Calculated properties

Calculations on CuY2S3 (P-3m1) with SevenNet-l3i5 (machine-learned potential) yield an average volume per atom of 19.8 Å^3/atom.

With SCAN+rVV10, we obtain for antiperovskite Y₃AlC an average volume per atom of 23.1 Å^3/atom.

When SiO2 (P42/mnm) at ambient pressure is measured, the optical gap is 8.75 eV (single crystal, 290 K, optical absorption threshold). With PBEsol, we obtain for quartz (SiO₂) (P3₂21, #154) (pressurized to 4 GPa) a calculated direct band gap of 6.166 eV.

Calculations on CaIrSn₃ (I4mm, #107) with r2SCAN yield an average volume per atom of 25.1 Å^3/atom.

Calculations on BeCd₂O₃ (Imm2, #44) (at the lattice parameters of BeZn₂O₃) with PBE0 yield a calculated direct band gap of 2.990 eV.

Calculations on GdMoN₃ (Cmcm, #63) with M06-SX yield a maximum local spin moment of 6.894 μ_B.

Calculations on SrVF6 (R-3m) with HSE06 (remark: without LO-TO splitting) yield an ω_max(Γ) of 644 1/cm.

Calculations on Hf₈Pd (I4/mmm, #139) (pressurized to 3 GPa) with PBEsol yield a lowest ω_opt(Γ) (< 0 if imaginary) of -43.91 1/cm.

With rigid-ion Morse (force field), we obtain for CaTi2O4-type MgAl₂O₄ (under uniaxial strain of +1.5% in the [100] direction) a strain energy of 2.467 meV atom⁻¹ and a uniaxial stress (tension positive) of 6.095 GPa.

In the lab, CaFeO3 (Pnma) shows an ordered moment of 3.5 μB (for Fe, the larger of two Fe moments, in a spiral model, at 15 K, by neutron diffraction, on a powder). Calculations on cubic perovskite CaFeO₃ with HSE12 yield an electronic density of states near the Fermi level (within about 0.2 eV) of 0.068 states/eV per atom, a spin polarisation in the vicinity of the Fermi level of 100 % and a maximum local spin moment of 3.680 μ_B.

With HSE06, we obtain for SrI2 (P-62m) a calculated E_gap of 4.05 eV.

Calculations on ZrRuSi₂ (R3̄m, #166) with r2SCAN yield a lowest ω_opt(Γ) (< 0 if imaginary) of 139.3 1/cm.

Calculations on NiTiAl₂ (P3m1, #156) with optB88-vdW yield an electronic density of states near the Fermi level (within about 0.2 eV) of 0.719 states/eV per atom and an average Fermi velocity of 2.380 10⁵ m/s.

Calculations on B₃NP₂ (Imm2, #44) (uniaxial [001] strain of +3.6%, laterally clamped) with PET-OMAD-S (machine-learned potential) yield a strain energy of 15.32 meV atom⁻¹ and a uniaxial stress (tension positive) of 14.28 GPa.

With MACE-MPA-0 (machine-learned potential), we obtain for MoCr₇ (I4/mmm, #139) (biaxial ε∥ = +1%, (001) plane) (remark: without LO-TO splitting) an ω_max(Γ) of 309 1/cm.

With PBEsol, we obtain for RuRh₇ (Fm3̄m, #225) (at the lattice parameters of RuPt₇) a resistivity ρ at 300 K of 10.7 μΩ·cm.